Formula, Space group, Case, Method, Result, expt.
LaSiI, "P-3m1, trigonal", -, r2SCAN+rVV10, magnetic moment 0.0 μB per atom, -
PtRuZr2As2, "P2_1/m, monoclinic", (001) surface plane, PET-MAD, "adsorption energy of whole N2 by a learned potential, which relaxed the structures -0.75 eV", -
"ZIF built from Mg nodes and linkers having F in positions 2, 4 and 5", -, -, PBE perturbation theory, refractive index 1.258, -
HS–Si–NH–Si(O)–PH2 surface dimer under −0.5% strain, -, -, DFT (PBE), strain and crowding energy 1.17 eV per dimer, -
LiSi11BO24, P1, -, DFT (PBEsol), magnetic moment 0.0 μB per atom, -
GaInHgS4, "I-4, tetragonal", -, r2SCAN+rVV10, formation energy -0.6 eV per atom, -
PbMgLi2, "Fm-3m, cubic", (111) surface plane, DFT (r2SCAN), work function 3.1 eV, -
"HfO2: polar orthorhombic HfO2 with 1 O and 2 Ti added, and 2 Hf removed, in charge state −2, structure 932e7e", -, -, our DFT code (PBEsol), energy from the start -0.28 eV, -
Te-exposed Si(001) with incorporated Ge at Δμ_Te = −0.65 eV, -, -, DFT (r2SCAN), surface energy 0.766 J/m²; mean surface stress -1.10 N/m; distance to a phase boundary 0.63 eV; segregation energy -0.00522 eV, -
CuTa3O8, C2/c, -, hybrid DFT (HSE06), calculated least direct gap 2.23 eV, -
Bi2OS2, "P4/nmm, tetragonal", -, r2SCAN+rVV10, formation energy -0.8 eV per atom, -
W2BaP2, "I4/mmm, tetragonal", treated as non-magnetic, DFT (PBE), density 8.95 g/cm³; cohesive energy 5.64 eV/atom; states at Fermi level 0.52 per eV per atom, -
Ru3PaB, "Pm-3m, cubic", (111) surface plane, DFT (r2SCAN), surface energy 2.5 J/m², -
Na2SeO4, "Fddd, orthorhombic", -, DD-r2SCANH with spin-orbit coupling, excess of the least direct gap over the band gap by DD-r2SCANH 0.08 eV, -
ferruccite (NaBF4), Cmcm, -, DFT (r2SCAN), magnetic moment 0.0 μB per atom, -
ThTe3, P21/m, -, r2SCAN+rVV10, volume 36 Å³ per atom, -
MoSbAs, "C2/m, monoclinic", -, DFT (r2SCAN), density 8.52 g/cm³; energy above competing phases 64 meV/atom; cohesive energy 3.82 eV/atom; states at Fermi level 0.21 per eV per atom, -
layered CrLiO2, -, -, DFT (r2SCAN), mean surface energy of the equilibrium shape 1.25 J/m²; share of the equilibrium shape on its main form of face 77 %; flatness of the equilibrium shape 1.32; elongation of the equilibrium shape 1; sphericity of the equilibrium shape 0.84; formation energy of a 5 nm particle -2.332 eV per atom, -
NaCl-type BiNp, -, -, DFT (r2SCAN), formation energy -0.7 eV per atom, -
K2ZnF4, I4/mmm, -, DFT (r2SCAN), volume 15 Å³ per atom, volume 15.42 Å³/atom (diffraction)
TiThSb, "I4/mmm, tetragonal", treated as non-magnetic, r2SCAN+rVV10, density 8.89 g/cm³; cohesive energy 5.36 eV/atom; states at Fermi level 0.967 per eV per atom, -
ZrHg3, Pm-3m, -, DFT (PBE), volume 22 Å³ per atom, volume 20.79 Å³/atom (diffraction)
Ir(111)-supported Au layer, -, -, RPBE with the computational hydrogen electrode, overpotential of oxygen reduction 0.849 V, -
YZr2W3Re3, P-3m1, "(0001) surface, another cut", DFT (r2SCAN), surface energy 2.4 J/m², -
PbGeO3, "R-3, rhombohedral", "(0001) surface plane, against: CdTe", r2SCAN+rVV10, semilocal ionisation energy 4.96 eV; semilocal electron affinity 1.72 eV, -
Ta2ZrZnO8, "P2, monoclinic", -, DFT (r2SCAN), volume 12 Å³ per atom, -
PtNbS2, P-6m2, (10-10) surface, DFT (PBE), surface energy 0.9 J/m², -
AgRh6Ge3Sb, "P-6m2, hexagonal", -, DFT (PBE), volume 16 Å³ per atom, -
Ga3Zn2TlS8, "P-4, tetragonal", -, r2SCAN+rVV10, formation energy -0.8 eV per atom, -
NC–Si–O–Si–H dimer structure strained by +1.5%, -, -, "VASP (PBE, half hole)", N 1s shift -1.16 eV; Si 2p shift of the left atom 1.35 eV, -
La2CrH6, Fm-3m, -, DFT (r2SCAN), volume 11 Å³ per atom, -
Pd3Cu/Ir(111) (ε = +2%), -, -, RPBE with the computational hydrogen electrode, overpotential of oxygen reduction 0.965 V, -